Calculated properties

Li2AlGaSe4 (space group I-4)
functional: r²SCAN
onset of strong absorption (10 per μm): 3.601 eV
reflectance at 589 nm: 17.54 %
refractive index at 589 nm: 2.441
extinction coefficient at 589 nm: 0.000
refractive index at 193 nm: 2.383
extinction coefficient at 193 nm: 1.892

FePd8 (space group I4/mmm), same cell size and shape as FeCo8
functional: SOGGA
density of states within about 0.2 eV of the Fermi level: 0.837 states/eV per atom
spin polarisation near the Fermi level: -2.84 %
largest spin moment on one atom: 2.813 μB

RbYS2 (space group R-3m), +1.2% shear strain between [11-20] and [0001]
functional: r²SCAN
theoretical smallest direct gap: 3.383 eV

MoNi3 (space group Pmmn), (010) plane strained biaxially by +1.2%
functional: r²SCAN
volume: 11.7 Å³/atom
measured: unstrained MoNi3 (Pmmn): volume = 11.90 Å³/atom (diffraction)